DFT results

TaInF$_{8}$ [Cmmm, no. 65]
functional: r2SCAN+rVV10
atomic volume: 13 Å³/atom

NaKSbOF$_{5}$ [P42$_{1}$2, no. 90]
functional: r²SCAN
mass density: 3.32 g/cm3
decomposition energy ΔE$_{d}$ (compound minus competing phases): 60 meV per atom
E$_{coh}$: 3.90 eV per atom

α-lithium boron nitride
functional: r²SCAN
mass density: 1.78 g/cm3
decomposition energy ΔE$_{d}$ (compound minus competing phases): -200 meV per atom
E$_{coh}$: 4.37 eV per atom
measured: Li3BN2 (α, tetragonal, P42212): density 1.747 g/cm³ (calculated from X-ray cell)

Sn$_{2}$In$_{5}$Au$_{4}$Y [P$\bar{4}$2m, no. 111]
functional: PBEsol
net spin moment: 0.0 μ_B/atom

half-Heusler IrHfAs [F$\bar{4}$3m, no. 216]
functional: r²SCAN
enthalpy of formation: -1.0 eV per atom

Li4Th2Bi2Te3 [R-3m], neutral Te vacancy, Te-rich
functional: r2SCAN+D4
formation enthalpy: 4.2 eV

wurtzite-derived β-copper gallium oxide
functional: r2SCAN+rVV10
bulk modulus B$_{0}$: 111 GPa
measured: CuGaO2 (delafossite, R-3m): bulk modulus 202 GPa (powder)

Nb$_{14}$InLi$_{13}$O$_{28}$ [P$\bar{3}$, no. 147]
functional: r²SCAN
G-modulus: 90 GPa
elastic modulus: 227 GPa

SnCd$_{24}$Mg$_{5}$Se$_{30}$ [C2, no. 5]
functional: HSEsol
calculated band gap: 0.9 eV

KBa3Cu8S8 [Pm], (001) surface
functional: learned potential, on a structure that it relaxed and DFT didn't
ΔE_H* (MLFF energy and relaxation, not DFT-relaxed): 0.05 eV

V4Ni12Cu3Zn [P21/m]
functional: r²SCAN
enthalpy of formation: -0.2 eV per atom

AlBiO$_{3}$ [R$\bar{3}$, no. 148]
functional: HSE06
atomic volume: 17 Å³/atom

W$_{3}$Al$_{4}$N$_{8}$ [P6$_{3}$/mmc, no. 194]
functional: r²SCAN
G-modulus: 183 GPa
elastic modulus: 456 GPa

Zr$_{6}$C$_{5}$O [C2/m, no. 12]
functional: r²SCAN
mass density: 6.68 g/cm3
decomposition energy ΔE$_{d}$ (compound minus competing phases): -21 meV per atom
E$_{coh}$: 7.63 eV per atom
electronic density of states at the Fermi level N(E$_{F}$): 0.21 per eV per atom

CuBiS [P1, no. 1]
functional: r²SCAN
calculated band gap: 0.0 eV

Pt$_{2}$Ni$_{7}$B$_{8}$ [C2/m, no. 12]
functional: r²SCAN
bulk modulus B$_{0}$: 263 GPa

CuSe2 [Pa-3]
functional: r²SCAN
atomic volume: 19 Å³/atom
measured: CuSe2 (Pnnm): volume 20.40 Å³/atom (diffraction)

CeNiSb [P63/mmc]
functional: r²SCAN
mass density: 7.72 g/cm3
E$_{coh}$: 4.63 eV per atom
electronic density of states at the Fermi level N(E$_{F}$): 0.564 per eV per atom

ZrHfGeO$_{6}$ [P321, no. 150]
functional: HSE06
calculated band gap: 5.1 eV

Al$_{4}$Sb$_{3}$As [P$\bar{4}$3m, no. 215], (1 0 0) surface plane
functional: the study of adsorption in HSE06 (starting from r2SCAN+rVV10's structures)
O adsorption energy (HSE06): -2.19 eV
S adsorption energy (HSE06): -2.08 eV
E$_{ads}$(O) − E$_{ads}$(S) (HSE06): -0.11 eV

TlO$_{2}$H [R3m, no. 160], (0001) surface plane
functional: r2SCAN+rVV10
remark: may be polar
surface energy γ: 0.5 J m⁻²

Nb$_{11}$PdSr$_{8}$BaTl$_{3}$O$_{40}$ [Pm, no. 6]
functional: r2SCANh
net spin moment: 0.0 μ_B/atom

NaSbTe2 [P-3m1]
functional: r2SCAN+rVV10
enthalpy of formation: -0.5 eV per atom

Cd16PdTe16 [I-43m], (110) surface
functional: r²SCAN
remark: perhaps lowered by a distortion
surface energy γ: 0.2 J m⁻²

Sn7Ge15IrO44(AsO4) [P1]
functional: r²SCAN
calculated E$_{gap}$ with SO coupling: 0.57 eV

PtNiP$_{4}$ [P2$_{1}$/c, no. 14]
functional: r2SCAN+rVV10
atomic volume: 15 Å³/atom

Pt$_{2}$Ir$_{2}$RhNi [P2/m, no. 10]
functional: LDA
G-modulus: 135 GPa
elastic modulus: 357 GPa

MnFe$_{2}$Ge [P2$_{1}$/m, no. 11], H interstitial ($\mathrm{H_{i}}$)
functional: r²SCAN
change in total magnetic moment of the cell on adding one H atom: -0.91 μB
net moment loss −ΔM on addition of one H atom: 0.91 μB

BaAl$_{2}$O$_{7}$B$_{2}$ [R32, no. 155]
functional: r²SCAN
atomic volume: 15 Å³/atom

Be$_{2}$NbC$_{2}$ [P$\bar{3}$m1, no. 164]
functional: r²SCAN
enthalpy of formation: -0.4 eV per atom

Zr10Te11 [R3m], no spin
functional: r²SCAN
mass density: 7.24 g/cm3
E$_{coh}$: 4.90 eV per atom
electronic density of states at the Fermi level N(E$_{F}$): 0.494 per eV per atom

chalcopyrite cadmium silicon arsenide
functional: r2SCAN+rVV10
mass density: 5.09 g/cm3
decomposition energy ΔE$_{d}$ (compound minus competing phases): -49 meV per atom
E$_{coh}$: 3.26 eV per atom
measured: density 5.117 g/cm³ (chalcopyrite, X-ray)